Calculated properties

Within DFT-PBEsol, rutile TiO2 with 1 Sn for Ti in 8 formula units ((101) film clamped to the lattice of SnO2, space group P1, the ideal rutile cell's axes) (remark: not checked against measurements; for one orientation of the dopants) is found to have a lattice constant a of 4.777 Å, a lattice constant b of 4.769 Å, a lattice constant c of 2.951 Å, a volume per formula unit of 33.57 Å³ and a largest deviation of a cell angle from 90° of 3.1 degrees.
Within DFT (LDA), a superlattice of alternating (111) layers of rock-salt MgO and CaO (alternating 1 and 1 cation layers, zero stress, space group R-3m, pseudocubic axes with a ≤ b ≤ c) (remark: not checked against measurements) is found to have a lattice constant a of 4.446 Å, a lattice constant b of 4.446 Å, a lattice constant c of 4.446 Å, a volume per formula unit of 21.97 Å³ and a largest deviation of a cell angle from 90° of 0.1 degrees.
Within DFT-r2SCAN, wurtzite AlN with Er on 33.3% of the cation sites (stress-free, one quasi-random Al32Er16N48 cell) (remark: not checked against measurements) is found to have a lattice constant a of 3.337 Å and a lattice constant c of 5.168 Å.
NaZnSb (P4/nmm) was studied in DFT-r2SCAN, where its lattice constant a equals 4.422 Å and its lattice constant c equals 7.442 Å. As measured, NaZnSb (P4/nmm) has a = 4.442 Å.
Within DFT (LDA), zinc- and tungsten-doped TiO2 anatase (1 Zn and 1 W in place of titanium in 8 formula units) (lowest in energy of the arrangements tried, relaxed to σ_ij = 0, P-42m space group, indexed on the ideal anatase cell with a ≤ b) (remark: not checked against measurements) is found to have a lattice constant a of 3.744 Å, a lattice constant b of 3.744 Å, a lattice constant c of 9.664 Å and a volume per formula unit of 33.86 Å³.
wz-GaN:Sr,Zr with 12.5% Sr and 12.5% Zr as percentages of all cation sites (zero stress, one Ga36Sr6Zr6N48 special quasirandom structure (SQS)) was studied in DFT-r2SCAN (remark: not checked against measurements), where its lattice constant a equals 3.343 Å and its lattice constant c equals 5.330 Å.
Within DFT-r2SCAN, Al-doped ferroelectric HfO2 (Pca21, 12.5% cation substitution, 3.12% of O sites vacant for charge compensation) with dopants filling adjacent (001) cation planes one after another (Hf28Al4O62 cell at its equilibrium lattice parameters) (remark: not checked against measurements) is found to have a lattice constant a of 5.244 Å, a lattice constant b of 5.002 Å and a lattice constant c of 5.029 Å.
Within DFT (LDA), (Gd, H) co-doped rutile TiO2 (1 Ti-site Gd and 1 interstitial H in 8 f.u.) (lowest in energy of the arrangements tried, relaxed to σ_ij = 0, P1 space group, indexed on the ideal rutile cell with a ≤ b) (remark: not checked against measurements) is found to have a lattice constant a of 4.572 Å, a lattice constant b of 4.716 Å, a lattice constant c of 3.003 Å, a volume per formula unit of 32.33 Å³ and a largest deviation of a cell angle from 90° of 2.9 degrees.
Within DFT-r2SCAN, Sc-doped GaN in the planar-constrained layered hexagonal phase (16.7% overall cation substitution, dopants only in every other (0001) plane) (Ga40Sc8N48 cell at its equilibrium lattice parameters) is found to have a lattice constant a of 3.386 Å and a lattice constant c of 4.613 Å.
Within DFT (LDA), sphalerite-type GaN with Li and Nb occupying 12.5% and 12.5% of the cation sublattice, respectively (zero stress, one Ga36Li6Nb6N48 special quasirandom structure (SQS)) (remark: not checked against measurements) is found to have a lattice constant a of 4.502 Å.
B2 OsAl was studied in DFT-PBEsol, where its lattice constant a equals 2.9927 Å. When it is measured, a = 3 Å (CsCl type, 298 K).
Within DFT-PBEsol, zinc blende GaN with compensating vacancies on 2.08% of the cation sites and compensating vacancies on 2.08% of the N sites (stress-free, Ga47N47 cell) is found to have a lattice constant a of 4.495 Å.
Lu3Pt4 (R-3) was studied in DFT-r2SCAN, where its lattice constant a (hexagonal axes) equals 12.884 Å and its lattice constant c (hexagonal axes) equals 5.637 Å.
Within r2SCAN+rVV10, zb-Zn0.67Mg0.33O:Ti with Ti on 2.08% of cation sites and compensating cation vacancies on 2.08% (zero stress, one Zn30Mg16TiO48 special quasirandom structure (SQS)) (remark: not checked against measurements) is found to have a lattice constant a of 4.547 Å.
Within r2SCAN+rVV10, (B + Ta)-doped rutile TiO2 (8-f.u. cell, Ti sites substituted with 1 B and 1 Ta) (lowest in energy of the arrangements tried, relaxed to σ_ij = 0, P1 space group, indexed on the ideal rutile cell with a ≤ b) (remark: not checked against measurements) is found to have a lattice constant a of 4.601 Å, a lattice constant b of 4.694 Å, a lattice constant c of 2.920 Å, a volume per formula unit of 31.53 Å³ and a largest deviation of a cell angle from 90° of 0.5 degrees.
wz-AlN:Mg,Zr with 16.7% Mg and 16.7% Zr as percentages of all cation sites ((0001) epitaxial film, 0% biaxial strain, alloy modeled by one Al32Mg8Zr8N48 SQS) was studied in r2SCAN+rVV10 (remark: not checked against measurements), where its lattice constant a equals 3.243 Å and its lattice constant c equals 5.039 Å.
Within DFT (LDA), h-BN-like Al0.75Sc0.25N with 16.7% La substitution on the cation sublattice, layers constrained to be planar (wz (0001) in-plane lattice, ε_∥ = +2%, 1 SQS, Al28Sc12La8N48) (remark: not checked against measurements) is found to have a lattice constant a of 3.407 Å and a lattice constant c of 4.625 Å.
sphalerite-structure ZnO:Be (16.7 at.% of cations) (zero stress, one Zn40Be8O48 special quasirandom structure (SQS)) was studied in DFT (LDA) (remark: not checked against measurements), where its lattice constant a equals 4.362 Å.
the 16-formula-unit anatase TiO2 supercell with 1 Si substituted for Ti (P-4m2, cell relaxed at zero pressure, axes as in ideal anatase with a ≤ b) was studied in DFT-PBEsol (remark: not checked against measurements), where its lattice constant a equals 3.750 Å, its lattice constant b equals 3.750 Å, its lattice constant c equals 9.516 Å and its volume per formula unit equals 33.46 Å³.
the polar Pca2₁ phase of Hf0.5Zr0.5O2 with 3.12 cat.% Mg and compensating vacancies on 1.56% of O sites ((001) epitaxial film, -1% biaxial strain, alloy modeled by one Zr16Hf15MgO63 SQS) was studied in DFT-PBEsol (remark: not checked against measurements), where its lattice constant a equals 5.181 Å, its lattice constant b equals 4.983 Å and its lattice constant c equals 5.101 Å.
Within RPBE, CaCu4In (F-43m) is found to have a lattice constant a of 7.3801 Å.
polar orthorhombic (Pca2_1) Hf0.5Zr0.5O2, Y on 6.25% of cation sites, compensating O vacancies on 1.56% of O sites, uncompensated O vacancies on 1.56% of O sites (zero stress, one Hf15Zr15Y2O62 special quasirandom structure (SQS)) was studied in DFT-r2SCAN (remark: not checked against measurements), where its lattice constant a equals 5.279 Å, its lattice constant b equals 5.068 Å and its lattice constant c equals 5.098 Å.
Within DFT-PBEsol, the perovskite modification of SrTiO3 ((111)-oriented film under +1% biaxial strain, space group P1, pseudocubic axes with a ≤ b ≤ c) (remark: not checked against measurements) is found to have a lattice constant a of 3.908 Å, a lattice constant b of 3.912 Å, a lattice constant c of 3.912 Å, a volume per formula unit of 59.79 Å³, a mean bond angle at the anions that join octahedra of 170.7 degrees and a largest deviation of a cell angle from 90° of 0.6 degrees.
ZrO2 in the polar orthorhombic Pca2_1 structure with Y replacing 6.25% and Gd replacing 6.25% of the cations, charge-balanced by vacancies on 3.12% of the O sites (zero stress, one Zr28Y2Gd2O62 special quasirandom structure (SQS)) was studied in r2SCAN+rVV10 (remark: not checked against measurements; a more distorted form of the stress-free polar phase is lower), where its lattice constant a equals 5.288 Å, its lattice constant b equals 5.106 Å and its lattice constant c equals 5.160 Å.
h-BN-like Al0.67Sc0.33N with 16.7% Ga substitution on the cation sublattice, layers constrained to be planar (wz (0001) in-plane lattice, ε_∥ = 0%, 1 SQS, Al24Sc16Ga8N48) was studied in DFT-r2SCAN (remark: not checked against measurements), where its lattice constant a equals 3.273 Å and its lattice constant c equals 4.596 Å.
Within DFT-r2SCAN, the polar Pca2₁ phase of Hf0.5Zr0.5O2 with 6.25 cat.% Sr and compensating vacancies on 3.12% of O sites ((111) epitaxial film, -2% biaxial strain, alloy modeled by one Hf15Zr15Sr2O62 SQS) (remark: not checked against measurements) is found to have a lattice constant a of 5.248 Å, a lattice constant b of 5.035 Å and a lattice constant c of 5.108 Å.
Within DFT (LDA), polar orthorhombic (Pca21) ZrO2 with Y on 6.25% of the cation sites and compensating vacancies on 1.56% of the O sites ((001) film at -3% biaxial strain, one quasi-random Zr30Y2O63 cell) (remark: not checked against measurements) is found to have a lattice constant a of 5.064 Å, a lattice constant b of 4.881 Å and a lattice constant c of 5.175 Å.
Within DFT (LDA), perovskite BaTiO3 with 1 Sc_Ti and 1 Ta_Ti substitutions in 8 formula units (stress-free monoclinic Cm phase, most stable ordering found, pseudocubic frame with a ≤ b ≤ c) (remark: not checked against measurements) is found to have a lattice constant a of 3.968 Å, a lattice constant b of 3.968 Å, a lattice constant c of 4.009 Å, a volume per formula unit of 63.13 Å³, a mean bond angle at the anions that join octahedra of 174.7 degrees and a largest deviation of a cell angle from 90° of 0.1 degrees.
WBe12 (I4/mmm) was studied in DFT-r2SCAN, where its lattice constant a equals 7.195 Å and its lattice constant c equals 4.195 Å. In the lab, it shows a = 7.22, c = 4.224 Å (ThMn12 type, X-ray diffraction).
Within DFT-PBEsol, h-BN-like GaN with 33.3% Er substitution on the cation sublattice, layers constrained to be planar (zero stress, one Ga32Er16N48 special quasirandom structure (SQS)) (remark: not checked against measurements) is found to have a lattice constant a of 3.532 Å and a lattice constant c of 4.738 Å.
B19 AuCd (Pmma) (short axis b, intermediate axis a, long axis c) was studied in DFT-r2SCAN, where its lattice constant a equals 4.793 Å, its lattice constant b equals 3.190 Å and its lattice constant c equals 4.918 Å. As measured, it has a = 4.76 Å (β', oP4, on the paper's own axes).
Within DFT-PBEsol, wz-AlN:Zn,Hf with 16.7% Zn and 16.7% Hf as percentages of all cation sites ((0001) epitaxial film, +3% biaxial strain, alloy modeled by one Al32Zn8Hf8N48 SQS) (remark: not checked against measurements) is found to have a lattice constant a of 3.315 Å and a lattice constant c of 4.886 Å.